Computed values

Task: estimate the MS2 result for CeLaTa2S2 (P4mm).
Answer: volume 23.5 Å³/atom

Q: What does PBEsol give for hexagonal Ta3CN2 (P-6m2, #187)?
A: The volume is 10.9 Å³/atom.

Q: What does r²SCAN give for tetragonal NaBiTe2 (I41/amd, #141)?
A: The volume is 32.5 Å³/atom.

Q: What does PET-OMat-S (machine-learned potential) give for Zn4SeSTe2 (P3m1) (2 + 2 superlattice)?
A: The volume is 25.7 Å³/atom.

Q: What does PET-OMat-S (machine-learned potential) give for trigonal ordered ZnSe0.5S0.5 (P3m1, #156) (4/4 SL)?
A: The volume is 21.9 Å³/atom.

Q: What does MACE-MPA-0 (machine-learned potential) give for smithsonite (ZnCO3) (R-3c)?
A: The volume is 9.9 Å³/atom.
In the lab, it shows a volume of 9.39 Å³/atom (diffraction).

Q: What does LDA give for Cr (Im-3m)?
A: The volume is 10.8 Å³/atom.
In the lab, Cr (Im-3m) shows a volume of 11.99 Å³/atom (diffraction).

Q: What does PET-MAD-S 1.6 (machine-learned potential) give for orthorhombic Li2BaSi (Pmmn, #59)?
A: The volume is 24.5 Å³/atom.
Experimentally, it has a volume of 25.00 Å³/atom (diffraction).

Q: What does PET-OMat-S+D3(BJ) (machine-learned potential) give for ferroelectric lithium tantalate?
A: The volume is 10.5 Å³/atom.
In experiments on it, the volume is 10.57 Å³/atom (293 K, diffraction).

Task: estimate the r²SCAN result for orthorhombic La6LuSc (Pmm2, #25) (2/2 SL).
Answer: volume 35.0 Å³/atom

Task: estimate the PET-MAD-S 1.6 (machine-learned potential) result for hexagonal LiScS2 (P-6m2, #187).
Answer: volume 20.9 Å³/atom

Q: What does PBE give for GaAlSb2 (R3m)?
A: The volume is 30.0 Å³/atom.

Q: What does PET-MAD-S 1.6 (machine-learned potential) give for tetragonal ordered AlSb0.5As0.5 (P-4m2, #115) (1/1 SL)?
A: The volume is 26.1 Å³/atom.

Task: estimate the PBEsol result for tetragonal Re6GaIr (P4/mmm, #123) (1/1 SL).
Answer: volume 14.5 Å³/atom

Task: estimate the PBE result for diamond cubic silicon (Fd-3m, #227).
Answer: volume 20.5 Å³/atom
Experiment gives it a volume of 20.02 Å³/atom (298 K, diffraction).

Task: estimate the PBE result for CsSnClBr2 (P4/mmm).
Answer: volume 39.3 Å³/atom

Q: What does PBEsol give for trigonal Cd3HgSeSTe2 (P3m1, #156) (1/1 SL)?
A: The volume is 30.4 Å³/atom.

Q: What does rigid-ion Morse (force field) give for GeSnO4 (P21/m) (remark: doubtful)?
A: The volume is 11.7 Å³/atom.

Q: What does WC give for Ba4BiSb (P4/mmm) (2 + 2 superlattice)?
A: The volume is 41.6 Å³/atom.

Task: estimate the r²SCAN result for CsLaHf2O6 (Amm2).
Answer: volume 14.4 Å³/atom

Task: estimate the PBEsol result for Sc4AlGaN6 (P4/nmm) (2 + 2 superlattice).
Answer: volume 10.5 Å³/atom

Task: estimate the RPBE result for alpha-NiS (P63/mmc).
Answer: volume 13.8 Å³/atom
As measured, it has a volume of 13.71 Å³/atom (300 K, diffraction).

Q: What does PBEsol give for trigonal ZnCdSeTe (P3m1, #156) (1/1 SL)?
A: The volume is 27.9 Å³/atom.

Task: estimate the PET-OMat-S (machine-learned potential) result for fcc nickel.
Answer: volume 10.8 Å³/atom
As measured, it has a volume of 10.94 Å³/atom (diffraction).

Q: What does MACE-MPA-0+D3(BJ) (machine-learned potential) give for MgZnCd2Se4 (Pc) (2 + 2 superlattice)?
A: The volume is 26.6 Å³/atom.

Task: estimate the PBE result for CuAu-ordered Ga0.5In0.5P.
Answer: volume 23.5 Å³/atom

Task: estimate the PBEsol result for trigonal ordered Ta0.5Nb0.5N (P321, #150).
Answer: volume 11.2 Å³/atom

Task: estimate the PBE result for monoclinic Ga2ScAlAs4 (Pc, #7) (2/2 SL).
Answer: volume 25.2 Å³/atom

Task: estimate the MACE-MPA-0 (machine-learned potential) result for rhombohedral Ga2CO (R3m, #160).
Answer: volume 12.6 Å³/atom

Task: estimate the PBEsol result for tetragonal ordered BaTe0.5Se0.5 (P4/nmm, #129) (2/2 SL).
Answer: volume 38.9 Å³/atom

Task: estimate the PET-OMAD-S+D3(BJ) (machine-learned potential) result for orthorhombic Cd3STeSe (Pmm2, #25) (2/2 SL).
Answer: volume 27.8 Å³/atom

Task: estimate the SevenNet-l3i5 (machine-learned potential) result for hexagonal tungsten mononitride (P63/mmc, #194).
Answer: volume 10.1 Å³/atom
In the lab, WN (P-6m2) shows a volume of 10.23 Å³/atom (diffraction).